First-principles data

| formula | space group | case | method | remark | result | measured |
|---|---|---|---|---|---|---|
| Al1 As6 In6 P1 | R3m | - | r²SCAN | - | electron band mass 0.03 m₀ | - |
| tantalum pentoxide (Ta2O5) | C2/m | -2.25% biaxial strain in the (010) plane, other dimensions held | r²SCAN | doubtful: it relaxed to a cell whose proportions differ from the given one's by over 8% | hole effective mass m_h* harmonically averaged over directions 1.246 m₀; strain energy 14.05 meV atom⁻¹; mean biaxial stress (tension positive) -5.564 GPa | - |
| Hf2Pt3Cu3 | Pmmm | at 6 GPa | PBEsol | - | calculated E_gap 0.0 eV | - |
| Mn1 N2 O8 Sr2 | C2/m | - | PBEsol | doubtful: two programs disagree under PBEsol | magnetic moment per atom 0.4 μB per atom | - |
| Mg2ZrVN4 | P2/m | - | r²SCAN | - | calculated E_gap 0.0 eV | - |
| Mo1 Pt3 | Pm-3m | -0.75% biaxial strain in the (001) plane | SevenNet-0 (machine-learned potential) | - | volume 16 Å³ per atom | - |
| Mg4Ir4Ga2SiGe | I4mm | - | PET-OMat-S (machine-learned potential) | - | compression modulus 108 GPa | - |
| Ge2 Si7 Sn3 | Cm | - | r²SCAN | - | unit-cell parameter a 13.42 angstrom; b-axis lattice constant 4.046 angstrom; cell parameter along the c axis 11.56 angstrom; calculated density 4.073 g/cm3; mean nearest-neighbor separation 2.432 angstrom; interaxial angle β in the conventional cell 115.0 ° | - |
| ordered Mg0.2Hg0.8S | P3m1 | -3% uniaxial strain along [1-100], other dimensions held | PBEsol | - | strain energy 5.867 meV atom⁻¹; axial stress under uniaxial loading (tensile positive) -2.458 GPa | - |
| Lu2S2Te | P-3m1 | - | LDA | - | formation energy from the elements -1.8 eV per atom | - |
| In1 Mn3 Pd4 | I4/mmm | at 8 GPa | PBEsol | not the ground state | magnetic moment per atom 1.6 μB per atom | - |
| Hf1 Ir1 | P4/mmm | - | r²SCAN | - | stiffness matrix element C13 186.8 GPa; stiffness matrix element C33 348.4 GPa; stiffness matrix element C44 72.56 GPa; isotropic Poisson ratio (VRH) 0.355; longitudinal sound velocity v_l (polycrystalline) 4.230 km s⁻¹; transverse wave speed c_T in a polycrystalline solid 2.007 km s⁻¹ | - |
| Cu3P2O8 | P-1 | - | HSE06 | not the ground state | Θ_D (elastic) 472.6 K | - |
| Mo2 Si2 V1 | P4/mbm | - | TM | - | calculated E_gap 0.0 eV | - |
| Cr1 H6 La1 | R-3m | - | HSE06 | not the ground state | magnetic moment per atom 0.4 μB per atom | - |
| Pt3 S2 Se2 Te2 | - | two-dimensional (2D) nanosheet, +1% biaxial strain in its plane | r²SCAN | - | ionization potential (IP) 5.5 eV | - |
| Nb3Mo5 | Imm2 | - | PBEsol | - | compression modulus 243 GPa | - |
| KGaSiS4 | I-4 | I-4 order with 33% unlike pairs | r²SCAN | - | formation energy from the elements -1.0 eV per atom | - |
| Ge1 Ir1 | F-43m | - | HSE06 | - | longitudinal sound velocity v_l (polycrystalline) 3.819 km s⁻¹; transverse wave speed c_T in a polycrystalline solid 1.090 km s⁻¹; Θ_D (elastic) 135.2 K | Ge1 Ir1 (orthorhombic MnP-type, Pnma): Debye temperature 158 K (ceramic, calorimetric, low-temperature specific heat fit below 6 K) |
| Ag2 Ba1 Se2 Si1 Te2 | Fmm2 | +3% uniaxial strain along [001], other dimensions held | r²SCAN | - | strain energy 2.842 meV atom⁻¹; axial stress under uniaxial loading (tensile positive) 1.074 GPa | - |
| As4 Ga3 N4 Sb5 | R3m | - | r²SCAN | - | volume 22 Å³ per atom | - |
| Ir1 Ta4 Zn3 | Pmmm | - | HSE06 | - | minimum optical phonon frequency ω_min at the Γ point (imaginary modes negative) 87.76 cm⁻¹ | - |
| C3 Cr2 Ti2 | R-3m | - | HSE06 | doubtful: a missing or small moment may come from starting with too little spin, or none | formation energy from the elements 0.1 eV per atom | - |
| Co1 F6 W1 | R-3 | on the lattice of CoCrF6 | HSE06 | - | calculated E_gap 1.9 eV | - |